Calculated properties

hexagonal Ta3Mn3Sn2 (space group #187) | GGA-PBE | magnetization M: 0.64 μ_B/atom
trigonal Li2FeP2S6 (space group #149), +1.5% (0001) biaxial strain | GGA-PBE | magnetization M: 0.36 μ_B/atom
orthorhombic MnFe3 (space group #65) | GGA-PBE | magnetization M: 1.84 μ_B/atom
cubic MnRhAg2 (space group #225), under 3 GPa | DFT-LDA | magnetization M: 1.14 μ_B/atom
orthorhombic IrCo2NiAl4 (space group #25) | GGA-PBE | magnetization M: 0.08 μ_B/atom
orthorhombic Mn2Ni2N (space group #65) | GGA-PBE | magnetization M: 1.24 μ_B/atom
NdFeSi (space group P4/nmm) | GGA-PBE | magnetization M: 1.11 μ_B/atom [expt.: saturation moment per atom 0.467 μB (PbFCl type)]
Mn6Zn2BN (space group P4/mmm) | GGA-PBE | magnetization M: 1.39 μ_B/atom
cubic perovskite BaRuO3 (space group Pm-3m) | DFT-LDA (remark: doubtful) | magnetization M: 0.03 μ_B/atom [expt.: saturation moment per atom 0.16 μB (3C cubic perovskite)]
cubic CoFe2O4 (space group #227), -3% equibiaxial strain in (001), other strain components zero | GGA-PBEsol | magnetization M: 0.71 μ_B/atom [expt.: unstrained CoFe2O4 (spinel, Fd-3m): saturation moment per atom 0.529 μB]
cubic GdRh3B (space group #221), uniaxial strain ∥ [001]: -1.2% | DFT-LDA | magnetization M: 1.40 μ_B/atom [expt.: unstrained GdRh3B (cubic perovskite, Pm-3m): saturation moment per atom 1.374 μB (ceramic, 2 K, isothermal magnetisation)]
TiCo2Al (space group P4/mmm) | GGA-PBEsol | magnetization M: 0.16 μ_B/atom [expt.: TiCo2Al (Fm-3m): saturation moment per atom 0.177 μB (at 4.2 or 5 K)]